When SbO2 (C2/c) is measured, the volume is 12.66 Å³/atom (diffraction). With PET-MAD-S 1.6 (machine-learned potential), we obtain for beta-antimony tetroxide (space group C2/c) an average volume per atom of 12.9 Å³ per atom. With PBEsol, we obtain for Ge$_2$ZrTiO$_6$ (space group P4mm) an average volume per atom of 13.0 Å³ per atom. Calculations on In2PAs (space group P-4m2) (+2.25% uniaxial strain along [001]) with PBEsol yield an average volume per atom of 27.0 Å³ per atom. Calculations on tin germanide (SnGe) (space group P6$_3$mc) (external pressure of 6 GPa) with GFN1-xTB (tight binding) yield an average volume per atom of 26.2 Å³ per atom. With PBE+D3(BJ), we obtain for BiSbS3 (space group R3m) an average volume per atom of 24.5 Å³ per atom. With SevenNet-l3i5 (machine-learned potential), we obtain for iron scandium indium sulfide (Fe$_2$ScIn$_3$S$_8$) (space group R$\bar{3}$m) (-0.75% biaxial strain parallel to (0001)) an average volume per atom of 21.3 Å³ per atom. Calculations on hafnium tungsten molybdenum nitride (Hf$_2$WMoN$_4$) (space group C2/m) (+2.4% [010] uniaxial strain) with PBEsol yield an average volume per atom of 10.8 Å³ per atom. With MACE-MPA-0 (machine-learned potential), we obtain for Au$_2$HgGeS$_4$ (space group I$\bar{4}$2m) an average volume per atom of 23.4 Å³ per atom. Calculations on magnesium zinc oxide (MgZnO$_2$) (space group P3m1) with PBE yield an average volume per atom of 12.3 Å³ per atom. Calculations on BaSrHf2O6 (space group Fm-3m) with PBE yield an average volume per atom of 14.5 Å³ per atom. With r2SCAN, we obtain for NbSiC$_2$ (space group Pm) (+1.2% biaxial strain parallel to (001)) an average volume per atom of 12.2 Å³ per atom. With PET-OMat-S (machine-learned potential), we obtain for intermetallic ScVMnCo (space group P4mm) an average volume per atom of 13.5 Å³ per atom. With LDA, we obtain for WTiSeTe3 (space group P3m1) an average volume per atom of 23.1 Å³ per atom. Calculations on Pb$_2$SeTe (space group P3m1) with PET-MAD-S 1.6 (machine-learned potential) yield an average volume per atom of 40.5 Å³ per atom. With PET-OMAD-S (machine-learned potential), we obtain for In$_6$Sb$_5$N (space group P31m) (-3.6% biaxial strain parallel to (0001)) an average volume per atom of 28.9 Å³ per atom. Calculations on Ti11Cr2In3 (space group Pmm2) with PBE yield an average volume per atom of 17.4 Å³ per atom.